First-principles data

- rhombohedral In6GaN7 [R3, No. 146], +2.4% uniaxial strain along [1-100], other dimensions held: hybrid DFT (HSE06) calculated band gap 0.60 eV
- Ga2Al3N5 [C2/m]: MS1 calculated band gap 2.85 eV; vs measured: Ga2Al3N5 (alloy, P63mc): band gap 5.0 eV (film, 10 K, band-edge photoluminescence peak)
- Na2CdSiSe4 [I-42m]: DFT (r2SCAN) calculated band gap 1.58 eV
- tetragonal Sc5PdAl4 [P4/mmm, No. 123]: DFT-PBEsol calculated band gap 0.00 eV
- rhombohedral YScIn2N4 [R3m, No. 160]: hybrid DFT (HSE06) calculated band gap 2.13 eV
- Cd4Sn2S3Te3 [P3m1], on the lattice of Pb4Sn2S3Te3: DFT (r2SCAN) (remark: doubtful: the gap is so narrow that the bands may be crossed or inverted) calculated band gap 0.09 eV
- cubic indium [Im-3m, No. 229]: HSE03 calculated band gap 0.00 eV; vs measured: In (I4/mmm): band gap 0 eV (a metal, no gap)
- Ga5As2Sb3 [R3m], +0.75% biaxial strain in the (0001) plane: vdW-DF calculated band gap 0.00 eV
- Mn2Ag2AsS6 [C2/m], C2/m order with 56% unlike pairs: DFT-PBEsol calculated band gap 0.00 eV
- tetragonal tungstic oxide [P4/ncc, No. 130], +2.4% uniaxial strain along [100]: optB88-vdW calculated band gap 0.44 eV; vs measured: unstrained WO3 (P21/c): band gap 2.6 eV
- tetragonal BZO [I4/mcm, No. 140], +6.75% shear strain between [100] and [001]: AM05 calculated band gap 3.01 eV; vs measured: unstrained BaZrO3 (cubic perovskite, Pm-3m): band gap 5.3 eV
- tetragonal FeIr8 [I4/mmm, No. 139]: vdW-DF-cx calculated band gap 0.00 eV